Simulation summary

DD-PBE0 predicts that InAlO$_{3}$ [R3m, no. 160] (+1% uniaxial strain along [11-20]) has a computed band gap of 4.6 eV.

HISS predicts that Ca$_{4}$TeSF$_{4}$ [C2/m, no. 12] (on the lattice of Ca4SeSF4) has a computed band gap of 3.5 eV.

DFT-HSE06 gives Mg$_{2}$C$_{3}$ [C2/m, no. 12] (+3.6% uniaxial strain along [001], other dimensions held) a computed band gap of 2.1 eV.

AM05 gives ordered K0.5Na0.5CdBi [P4mm, No. 99] (same cell size and shape as KNaMg2Bi2) a computed band gap of 0.0 eV.

DFT-HSE06 predicts that YNiB$_{2}$ [Amm2, no. 38] (at 2 GPa) has a computed band gap of 0.0 eV.

DFT-HSE06 gives vacancy-ordered double perovskite Rb$_{2}$SnCl$_{6}$ a computed band gap of 3.9 eV. Measurements on it find an optical gap of 4.42 eV (powder, diffuse reflectance).

vdW-DF2 predicts that Ir$_{3}$PtGa$_{4}$ [P4/mmm, no. 123] has a computed band gap of 0.0 eV.

LC-ωPBE predicts that Ti$_{2}$NiPtGe$_{2}$ [P-4m2, no. 115] has a computed band gap of 4.8 eV.

MS2 predicts that TlSrSCl [R3m] (on the lattice of KSrSCl) has a computed band gap of 2.6 eV.

SCAN gives HfS$_{2}$ [Fd-3m, no. 227] a computed band gap of 0.9 eV. When HfS2 (phase not stated) is measured, the band gap is 1.96 eV (single crystal, 298 K, indirect, E perpendicular to c, optical transmission).

r2SCAN0 gives Na$_{2}$SnZrS$_{4}$ [P2/m, no. 10] a computed band gap of 1.0 eV.

r2SCAN+rVV10 predicts that BaMoF$_{6}$ [R-3m, no. 166] has a computed band gap of 0.0 eV.

DFT-r2SCAN predicts that NbMoSe$_{3}$Te [P3m1, no. 156] (-1% biaxial strain in the (0001) plane) has a computed band gap of 0.0 eV.

SCAN predicts that In$_{4}$NPAs$_{2}$ [P-4m2, no. 115] has a computed band gap of 0.0 eV.

DFT (LDA) predicts that BeCdSn$_{2}$Sb$_{3}$As [Cm, no. 8] has a computed band gap of 0.0 eV.

DFT-r2SCAN gives LaZr$_{3}$N$_{4}$ [Pm-3m, no. 221] a computed band gap of 0.0 eV.